First-principles data

| compound | symmetry | system | theory | result | measured |
|---|---|---|---|---|---|
| 3R-MoSe$_{2}$ | R3m | - | LDA+SOC | theoretical VBM–CBM gap 0.67 eV | MoSe2 (R3m): optical gap = 1.54 eV (nanostructure, 1 layer, photoluminescence) |
| hexagonal Laves phase CaMg$_{2}$ | - | - | PBEsol | near-Fermi-level density of states (DOS, window half-width ≈ 0.4 eV) 0.665 states/eV per atom | - |
| delafossite AgInO$_{2}$ | R$\bar{3}$m | - | PBE | mean atomic volume 15.6 Å³ per atom | volume = 14.63 Å³/atom (diffraction) |
| NbGeSb (100) surface | P4/nmm | 9.2 Å film | PBEsol | specific surface energy 1.66 J/m2 | - |
| AlN | F$\bar{4}$3m | Ge$_\text{Al}$, 1 in 27 | PET-OMat-S (machine-learned potential) | ΔE$_{sub}$ 2.54 eV | - |
| TiWO$_{5}$ (100) surface | Pmn2$_{1}$ | 7.6 Å film | revPBE | electron affinity χ 4.43 eV | - |
| NbWSi4 | P21/m | (010) surface, 6.9 Å film | PBEsol | average distance from each atom to its closest neighbor 2.562 Å; distance between the top and bottom atomic planes of the slab 4.680 Å; minimum nearest-neighbour distance 2.492 Å | - |
| Si3CGe2 | P3m1 | neutral C-on-Si antisite (next to 4 Ge), 24-atom cell, from the pure elements | PBEsol | formation enthalpy 1.24 eV | - |